compound; symmetry; case; lab value; method; remark; result
AuIn2; Fm-3m; -; a = 6.51 Å (CaF2 type); PBEsol; -; "mean distance to the nearest neighbour 2.824 Å; lattice constant a 6.522 Å; mean distance from the In site to its 4 nearest neighbours 2.824 Å"
Au3CsO2; P-3m1, no. 164; -1.5% equibiaxial strain in (10-10); -; vdW-DF-cx; doubtful: it relaxed to a cell whose proportions differ from the given one's by over 8%; electron effective mass 0.65 electron masses
Al2Ga3InP6; R3, no. 146; uniaxial [1-100] strain of +0.5%; -; PET-MAD-S 1.6+D3(BJ) (machine-learned potential); -; volume 21 Å³ per atom
AuNaC2N2; R-3, no. 148; at 5 GPa; -; r2SCAN+rVV10; -; calculated smallest direct gap 0.710 eV
Ni4GeSi3; R3, no. 146; -; -; MACE-MPA-0 (machine-learned potential); without LO-TO splitting; highest zone-center phonon 352 cm⁻¹
α-calcium difluoride; -; uniaxial [110] strain of -1.5%; unstrained CaF2 (fluorite, Fm-3m): highest zone-centre phonon = 323 cm⁻¹ (single crystal, 300 K, Raman spectroscopy); PBE+D3(BJ); without LO-TO splitting; highest zone-center phonon 325 cm⁻¹
GaBNAs; P-6m2, no. 187; -; -; r2SCAN+D3(BJ); -; volume 18 Å³ per atom
GaCsF4; I-4m2, no. 119; -; -; revPBE; -; hole mass (harmonic mean over directions) 6.294 m_e
TiZr2HfO8; C222, no. 21; -1% equibiaxial strain in (001); -; mBJ; doubtful; hole mass (harmonic mean over directions) 3.485 m_e
V3SnIn2O8; Cc, no. 9; -; -; PBE+U; -; "lattice constant a 6.287 Å; lattice constant b 10.83 Å; lattice constant c 10.64 Å; β of the conventional cell 90.20 °"
CoBaO2; P3121, no. 152; -; -; vdW-DF2; -; calculated band gap 0.0 eV
cubic perovskite calcium hafnium oxide; Pm-3m, no. 221; at 2 GPa; -; PBE; doubtful; hole mass (harmonic mean over directions) 1.295 m_e